First-principles data

Crystal; Symmetry; Case; Method; Remark; Result; lab value
BaAlBO3F2; #176; at 12 GPa; HSE06; -; average volume per atom 10.8 Å3/atom; BaAlBO3F2 (P63/m) at ambient pressure: volume = 12.12 Å³/atom (diffraction)
Y5Lu3Sb8; R-3m; on the lattice of Y5Sc3Sb8; HSE06; -; computed band gap 0.00 eV; -
stannite-type CuMn2InSe4; I-42m; -0.5% uniaxial strain along [110]; PBEsol; -; "direction-averaged hole mass mh (harmonic mean) 2.632 mₑ; maximum local spin moment 3.997 Bohr magnetons; elastic strain energy 0.087 meV atom⁻¹; uniaxial normal stress (compression negative) -0.238 GPa"; -
HgSe; #154; +0.8% [1-100] uniaxial strain; HSE06; -; computed smallest valence-to-conduction band gap at the same k-point 2.090 eV; unstrained HgSe (F-43m): band gap = 0.0 eV (zero-gap material)
pyrite-type GeN2; -; -1% [111] uniaxial strain; GW (G₀W₀@r2SCAN); -; computed band gap 4.14 eV; -
C5H4O3; #14; at 2 GPa; DD-PBE0; -; computed band gap 6.10 eV; -
beta-Mn-type Mo3Al2C; -; +0.8% [111] uniaxial strain; PET-MAD-S 1.6 (machine-learned potential); -; average volume per atom 13.4 Å3/atom; -
CoPt3Pd4; C2/m; -; SevenNet-l3i5 (machine-learned potential); -; average volume per atom 15.0 Å3/atom; -
Pd2Se3; #166; at 2 GPa; r2SCAN; -; electronic density of states near the Fermi level (within about 0.2 eV) 0.510 states/eV per atom; -
MgTe; F-43m; -; optB86b-vdW; -; average volume per atom 33.8 Å3/atom; MgTe (P63mc): volume = 32.42 Å³/atom (diffraction)
Fe2CoMn3; #10; -; optPBE-vdW; "not the ground state; doubtful"; formation enthalpy 0.04 eV atom⁻¹; -
C14H12O8S4; P-1; -1% biaxial strain in the (001) plane; rVV10; -; direction-averaged hole mass mh (harmonic mean) 2.045 mₑ; -
Mo2CrRuN4; #164; -; PBEsol; -; computed band gap 0.00 eV; -
IrCo4Al2; R3m; -; PBEsol; -; formation enthalpy -0.10 eV atom⁻¹; -
MoPt2-type VNi2; -; (001)-plane biaxial strain: +1.2%; LDA; -; "electronic density of states near the Fermi level (within about 0.2 eV) 0.900 states/eV per atom; mean Fermi speed 3.390 10⁵ m/s"; -
Ag9Au; #47; -; PBEsol; doubtful: the k-mesh, or the interpolation on it, may be too coarse; electronic density of states near the Fermi level (within about 0.2 eV) 0.261 states/eV per atom; -
Bi2InO4F; #12; (001)-plane biaxial strain: -0.8%; PBEsol; -; "strong-absorption onset (α = 10 μm⁻¹) 3.340 eV; R(589 nm) 21.34 %; index of refraction at 589 nm 2.717; extinction coefficient at 589 nm 0.001; index of refraction at 193 nm 2.123; extinction coefficient at 193 nm 1.720"; -
Ba2Au6In; #225; -; PET-MAD-S 1.6 (machine-learned potential); -; lowest zone-center optical phonon frequency (negative if imaginary) 46.63 cm^-1; -
BiAsSe2Te; R-3m; -; r2SCAN+D3(BJ); -; formation enthalpy -0.16 eV atom⁻¹; -
LaMnTiSn2; #119; -; LDA; doubtful; lowest zone-center optical phonon frequency (negative if imaginary) 44.30 cm^-1; -
Sb3Ga3N5As; #156; constrained to the In3Ga3N5As lattice; r2SCAN; -; "mean nearest-neighbour distance 2.086 Å; mean distance between the antimony site and the 4 closest atoms 2.243 Å"; -
Ti5Co4Ag; #123; +1.5% [110] uniaxial strain; LDA; doubtful; net magnetic moment μ 0.08 μ_B/atom; -
Ca2ZnNSb; P21/m; -; PBEsol; -; "theoretical density 4.385 g/cm³; mean nearest-neighbour distance 2.231 Å; length of lattice vector a 6.852 Å; b 3.993 Å; c-axis length 8.185 Å; β (conventional cell) 108.0 °"; -
Cs2NaIrO6; #225; -; PBEsol; doubtful; direction-averaged hole mass mh (harmonic mean) 4.736 mₑ; -